DFT results

We ran PBE on spinel Hf3N4 and found that its hole mass (harmonic mean over directions) is 0.652 m_e.
We ran LDA on monoclinic HfTiGeSi3 (100) (#5) (d_slab = 8.7 Å) (remark: doubtful: it includes the strain energy of another functional's geometry) and found that its surface energy is 1.92 J/m2.
When a neutral In vacancy (site 3 of 3) in AlIn3O6 (R3) (40-atom cell, from the pure elements) is calculated with PET-OMat-S+D3(BJ) (machine-learned potential), the formation energy is 7.81 eV.
We ran PBE+D3(BJ) on a 2D sheet of monoclinic As4P3I3 (#8) (1-layer slab) (remark: doubtful) and found that its electron affinity is 4.90 eV.
We ran LDA on P substituting for S in Au2S (Pn-3m) (1 in 8) (remark: doubtful: it includes the strain energy of another functional's geometry) and found that its substitution energy is 1.53 eV.
We ran r²SCAN+rVV10 on F incorporated on the O sublattice (F_O) (site 1 of 2) in trigonal Ti3O (#163) (1 of 12 replaced) and found that its substitution energy is 2.10 eV.
We ran LDA on a 2D sheet of monoclinic WMoTe4 (#8) (3 monolayers) and found that its calculated band gap is 0.79 eV.
We ran r²SCAN+D3(BJ) on trigonal CdZnTe2 (#156) (remark: doubtful: it includes the strain energy of another functional's geometry) and found that its formation energy is -0.50 eV/atom.
When orthorhombic BaPb (#63) is calculated with PBE (remark: doubtful), the mean Fermi velocity is 3.980 10⁵ m/s.
We ran vdW-DF-cx on the (110) surface of HfZrO4 (I41/a) (5.4 Å film) and found that its calculated band gap is 2.83 eV.
When a neutral Mg interstitial in orthorhombic MgSiN2 (Pna21) (32-atom cell) is calculated with HSE06@PBE, the calculated widest gap near the Fermi level is 2.670 eV and the calculated gap between filled and empty levels is 2.670 eV. As measured, undoped MgSiN2 (wurtzite-type superstructure, orthorhombic, Pna21) has a band gap of 5.6 eV (powder, X-ray absorption and emission spectroscopy).
We ran LDA on rhombohedral Sn2CGe (11-20) (#160) (d_slab = 5.8 Å) and found that its mean distance to the nearest neighbour is 2.172 Å, its distance between the film's outermost nuclei is 4.983 Å and its shortest distance between two atoms is 1.425 Å.
When a slab model of the (10-11) surface of Ni3S2 (~8 Å thick) is calculated with PBEsol, the work function is 4.40 eV.
We ran HSE06@PBE on the (11-20) surface of CdHgS2 (R3m) (6.2 Å film) and found that its calculated band gap is 2.15 eV.
We ran PBE on alpha-RbAlF4 (#127) and found that its volume is 14.6 Å³/atom. As measured, it has a volume of 13.75 Å³/atom (diffraction).
When a 2D sheet of monoclinic Ga4TeSe3 (#8) (2 monolayers) is calculated with PBE+D3(BJ), the electron affinity is 3.94 eV.
When Cd incorporated on the In sublattice (Cd_In) in monoclinic Cs6InAs3 (#11) (1 of 4 replaced) is calculated with PBE, the net spin moment of the cell is 1 μB and the largest spin moment on one atom is 0.156 μB.
When LT-TiPtGe (110) (d_slab = 10.5 Å) is calculated with PBE, the ionization potential is 4.22 eV.
When rhombohedral MgTiNi2Bi2 (#160) is calculated with PBEsol, the elastic constant C44 is 53.70 GPa.
We ran PBEsol on Ru incorporated on the Co sublattice (Ru_Co) in tetragonal CoNiSi4 (#123) (1 of 4 replaced) and found that its density of states within about 0.4 eV of the Fermi level is 0.237 states/eV per atom.
When orthorhombic Mo3Al (010) (#71) (d_slab = 8.8 Å) is calculated with PW91, the work function is 4.46 eV.
We ran rSCAN on orthorhombic LiAgF2 (100) (#31) (d_slab = 9.4 Å) and found that its ionization potential is 6.29 eV.
We ran PBE on a neutral missing Ta atom (v_Ta) in trigonal TiSi2TaC4 (#156) (simulation box of 32 atoms) and found that its mean outward shift of the defect site's first shell of neighbours is 0.095 Å and its largest shift of a host atom is 0.163 Å.
When monoclinic SnGeSb2SeTe4 (#8) is calculated with PBE (remark: doubtful: it includes the strain energy of another functional's geometry), the energy of mixing from Ge2Sb2SeTe4 and Sn2Sb2SeTe4 in the Cm structure is 7.332 meV/atom.
When monoclinic AlInPSb (#8) is calculated with PET-MAD-S 1.6 (machine-learned potential), the longitudinal speed of sound in a polycrystal is 4.617 km/s, the transverse speed of sound in a polycrystal is 2.532 km/s and the elastic Debye temperature is 279.4 K.
When a 2D sheet of alpha-GeSe (2 monolayers) is calculated with LDA, the cleavage energy is 0.47 J/m2.
When the (001) surface of W3Mo2Si10 (Fmmm) (11.3 Å film) is calculated with MACE-MPA-0 (machine-learned potential), the surface energy is 2.16 J/m2.
When orthorhombic TiNbAl6 (#65) is calculated with PBEsol+SOC, the density of states within about 0.4 eV of the Fermi level is 0.329 states/eV per atom.
We ran r²SCAN on Zr2AlC MAX phase (11-20) (d_slab = 8.2 Å) and found that its work function is 2.90 eV.
When rhombohedral NiTiCl6 (#146) is calculated with MACE-MPA-0+D3(BJ) (machine-learned potential) (remark: without LO-TO splitting), the highest zone-center phonon is 317 cm-1.
When a neutral As-on-In antisite in In2Ga2P3As (Cmm2) (32-atom cell) is calculated with HSEsol, the calculated widest gap near the Fermi level is 0.650 eV and the calculated gap between filled and empty levels is 0.650 eV.
When tetragonal CoNiAl2 (#123) is calculated with PBEsol, the volume is 11.6 Å³/atom.